First-principles data

crystal	symmetry	system	expt.	functional	remark	result
TaTiNbAu	P4mm	-	-	M06-SX	-	density of states within about 0.2 eV of the Fermi level 0.554 states/eV per atom; mean Fermi velocity 5.587 10⁵ m/s
alpha-cobalt	P6₃/mmc, hexagonal	strained +4.5% in shear between [1-100] and [0001]	unstrained Co (P63/mmc): ordered moment 1.71 μB (powder, for Co)	PBEsol+SOC	-	density of states within about 0.2 eV of the Fermi level 0.879 states/eV per atom; largest spin moment on one atom 1.580 μB; largest orbital moment on one atom, in size 0.068 μB
Ti5W4	P-3m1	-	-	HISS	-	density of states within about 0.2 eV of the Fermi level 0.740 states/eV per atom
Ta₃RuCN₃	Pm, monoclinic	-	-	r2SCAN	-	density of states within about 0.2 eV of the Fermi level 0.147 states/eV per atom
In2GaAs2Bi	Cm	-	-	PBEsol	-	density of states within about 0.2 eV of the Fermi level 0.056 states/eV per atom; shear modulus (Hill average) 23.37 GPa; Young's modulus (Hill average) 60.67 GPa; Poisson's ratio (Hill average) 0.298; longitudinal speed of sound in a polycrystal 3.602 km/s; transverse speed of sound in a polycrystal 1.932 km/s
Ti₂InC MAX phase	-	biaxial ε∥ = +1.2%, (10-10) plane	-	rMS-RPBEl	-	density of states within about 0.2 eV of the Fermi level 0.302 states/eV per atom
Zr₅Co	P4/mmm, tetragonal	strained +1.5% in shear between [100] and [001]	-	r2SCAN	-	density of states within about 0.2 eV of the Fermi level 1.065 states/eV per atom; energy relative to the unstrained cell 0.685 meV/atom; shear stress 0.699 GPa
MoPd	Pmma	-	-	r2SCAN	-	density of states within about 0.2 eV of the Fermi level 0.769 states/eV per atom; mean Fermi velocity 3.938 10⁵ m/s
NbMnRuIr	F-43m, cubic	-	-	LDA	-	density of states within about 0.2 eV of the Fermi level 0.451 states/eV per atom; mean Fermi velocity 3.965 10⁵ m/s; spin polarisation near the Fermi level 29.76 %; largest spin moment on one atom 3.548 μB
HfTi₅C₃	P31m, trigonal	-	-	HSEsol	-	density of states within about 0.2 eV of the Fermi level 0.389 states/eV per atom
Y₃C₂	R-3m, rhombohedral	-	-	r2SCAN+D3(BJ)	-	density of states within about 0.2 eV of the Fermi level 0.272 states/eV per atom
Zr₃S₄Te₂	P-3m1, trigonal	biaxial ε∥ = +1%, (0001) plane	-	r2SCAN	-	density of states within about 0.2 eV of the Fermi level 0.176 states/eV per atom
NbIrIn	P-62m	-	-	SG4	-	density of states within about 0.2 eV of the Fermi level 0.421 states/eV per atom
CaRh2TlSn	I4mm	at 5 GPa	-	HSE12s	-	density of states within about 0.2 eV of the Fermi level 0.333 states/eV per atom
Li₂PdF₃Br	Amm2, orthorhombic	-	-	AM05	-	density of states within about 0.2 eV of the Fermi level 0.446 states/eV per atom
rhombohedral nickel carbide	-	+2% axial strain along [11-20] at fixed cross-section	-	r2SCAN+rVV10	-	density of states within about 0.2 eV of the Fermi level 0.624 states/eV per atom; energy relative to the unstrained cell 3.454 meV/atom; uniaxial stress, positive in tension 5.865 GPa
Hf2GaZn3	R-3m	-	-	v2-sregTM	-	density of states within about 0.2 eV of the Fermi level 0.780 states/eV per atom
HfV₂C₂	R-3m, rhombohedral	-	-	r2SCAN	-	density of states within about 0.2 eV of the Fermi level 0.382 states/eV per atom
Ti4RuPd	P4/mmm	-3% biaxial strain in the (001) plane	-	HSE06	doubtful: the average over energy may be far from the value at the Fermi level itself, and can even change the other way	density of states within about 0.2 eV of the Fermi level 0.609 states/eV per atom
Cd2SnS2Te	P3m1	-	-	LDA	-	density of states within about 0.2 eV of the Fermi level 0.134 states/eV per atom
V₃CuN	Pm-3m, cubic	-	-	HSE06	-	density of states within about 0.2 eV of the Fermi level 0.594 states/eV per atom; shear modulus (Hill average) 50.24 GPa; Young's modulus (Hill average) 141.0 GPa; elastic constant C11 299.3 GPa; elastic constant C12 214.7 GPa; elastic constant C44 56.37 GPa
TaWRu	Amm2	-	-	HSE12	-	density of states within about 0.2 eV of the Fermi level 0.532 states/eV per atom
HfNbFe	Imma, orthorhombic	-	-	HSE06	-	density of states within about 0.2 eV of the Fermi level 0.526 states/eV per atom; shear modulus (Hill average) 74.32 GPa; Young's modulus (Hill average) 195.9 GPa; Poisson's ratio (Hill average) 0.318; longitudinal speed of sound in a polycrystal 5.040 km/s; transverse speed of sound in a polycrystal 2.603 km/s
Ru₂CuAl₃	Cmmm, orthorhombic	-	-	LDA	-	density of states within about 0.2 eV of the Fermi level 0.321 states/eV per atom
LaCaNiCu	Amm2	-	-	PBEsol	-	density of states within about 0.2 eV of the Fermi level 0.738 states/eV per atom; shear modulus (Hill average) 20.22 GPa; Young's modulus (Hill average) 53.53 GPa; Drude plasma energy (mean over directions) 3.621 eV; resistivity times mean free path, ρλ (mean over directions) 15.15 10⁻¹⁶ Ω m²; Poisson's ratio (Hill average) 0.324
L12 NbRh₃	-	biaxial ε∥ = -3%, (110) plane	-	r2SCAN-L	-	density of states within about 0.2 eV of the Fermi level 0.579 states/eV per atom; mean Fermi velocity 5.151 10⁵ m/s; energy relative to the unstrained cell 47.60 meV/atom; mean in-plane stress, positive in tension -17.51 GPa
Mo₂Cu	I4/mmm, tetragonal	constrained to the Mo₂Al lattice	-	rVV10	-	density of states within about 0.2 eV of the Fermi level 1.085 states/eV per atom; mean Fermi velocity 2.899 10⁵ m/s
Ti₃MoRh₂	P4/mmm, tetragonal	-	-	HSE06	-	density of states within about 0.2 eV of the Fermi level 0.464 states/eV per atom
TaNbGe	Fmmm, orthorhombic	constrained to the TaNbSi lattice	-	r2SCAN	-	density of states within about 0.2 eV of the Fermi level 0.626 states/eV per atom
Nb₂IrPt₅	I4/mmm, tetragonal	-	-	HSE06	-	density of states within about 0.2 eV of the Fermi level 0.724 states/eV per atom
Fe7Pd	Im-3m	-	-	WC	-	density of states within about 0.2 eV of the Fermi level 0.760 states/eV per atom; spin polarisation near the Fermi level -34.51 %; largest spin moment on one atom 2.701 μB
AuIn2	Fm-3m	+1.6% uniaxial strain along [111]	-	r2SCAN+SOC	-	density of states within about 0.2 eV of the Fermi level 0.329 states/eV per atom; mean Fermi velocity 11.39 10⁵ m/s; uniaxial stress, positive in tension 0.650 GPa